Simulation summary

* body-centered cubic molybdenum(110) slab, 19.8 Å thick film: optB88-vdW workfunction 4.8 eV [experiment: work function 4.95 eV ((110) face)]
* silicon-II(001) slab, 10.5 Å thick film: r²SCAN workfunction 4.4 eV [experiment: Si (Fd-3m): work function 4.85 eV (single crystal, (001) face, 2x1 reconstructed clean surface)]
* monoclinic nickel diphosphide(001) slab, 9.7 Å thick film: r²SCAN workfunction 5.1 eV
* LiTaO3 (lithium tantalate) (Cmcm), (010) surface, 7.5 Å thick film: PBEsol workfunction 5.4 eV
* Y2Mn2AlSb (Amm2), (010) surface, 7.9 Å film: PBEsol workfunction 3.4 eV
* PdSe2 (Pa-3), (001) surface, 9.3 Å film: PBE workfunction 4.8 eV [experiment: PdSe2 (puckered pentagonal layered, Pbca): work function 4.88 eV (film, 20 layers, Kelvin probe force microscopy)]
* NiSi (nickel monosilicide), (010) surface slab, ≈10-Å-thick layer: PBE workfunction 4.9 eV
* WMo2 (Fmmm), (010) surface, 4.5 Å film: PBE workfunction 4.5 eV